Simulation summary

formula	space group	case	functional	result	measured
Ca2Ti7O16	R-3	at 300 K	r²SCAN	κL along a 2.8 W/m-K; κ_lat (b axis) 2.8 W/m-K; κ_lat (c axis) 3.8 W/m-K	-
rhombohedral WS2	-	T/K = 300	r²SCAN+rVV10	κL along a 200 W/m-K; κ_lat (b axis) 200 W/m-K; κ_lat (c axis) 3.0 W/m-K	WS2 (P63/mmc): thermal conductivity 124 W/(m K) (in the basal plane, 295 K), thermal conductivity 2.9 W/(m K) (along c, 295 K, frequency-domain thermoreflectance)
MoSeS	#164	T/K = 600	r²SCAN+rVV10	lattice component of thermal conductivity (κl) 22 W/m-K; lattice thermal conductivity κl in the absence of isotopic disorder 23 W/m-K; κL at 100 nm grain size 13 W/m-K; lattice contribution to the thermal diffusivity 11 mm²/s; isochoric volumetric heat capacity 2.05 MJ/(m³ K); heat-capacity-weighted anharmonic linewidth-to-frequency ratio in percent 0.58	-
BaGeN2	#64	T/K = 600	r²SCAN	κL along a 2.4 W/m-K; κ_lat (b axis) 1.0 W/m-K; κ_lat (c axis) 2.2 W/m-K	-